Computed values

Cs6CdZnBr10 in I-42m, under biaxial strain of +3% in the (001) plane by DFT (PBE) → strain component in the direction normal to (001) -2.942 %
KNaTaNbO6 in Pmmm by HSE06@PBE → computed band-gap energy 3.72 eV
Ag5Pb2O6 in P-31m, under biaxial strain of -1.5% in the (11-20) plane by DFT (PBE) → atomic volume 15.7 Å^3/atom; vs lab value: unstrained Ag5Pb2O6 (P-31m): volume = 15.03 Å³/atom (diffraction)
suzukiite (BaVSi2O7) by PBE+U → E_f -3.14 eV/atom
CdHgSSe in P3m1, +1.6% strain applied along the [0001] axis by Stillinger-Weber (force field) → min. optical phonon freq. at Γ (imag. as negative) 64.46 1/cm
MnGeO3 in R3c, under 10 GPa pressure by r2SCAN meta-GGA (remark: not the ground state) → atomic volume 9.5 Å^3/atom; vs lab value: MnGeO3 (Pbca) at ambient pressure: volume = 12.07 Å³/atom (diffraction)
rock-salt NaCl in Fm-3m, same cell size and shape as AgCl by GW (G0W0 from PBE) → computed minimum direct band gap 8.552 eV; vs lab value: unstrained NaCl (Fm-3m): band gap = 8.5 eV
Be3ZnS3Se in R3m by r2SCAN meta-GGA → E_f -1.05 eV/atom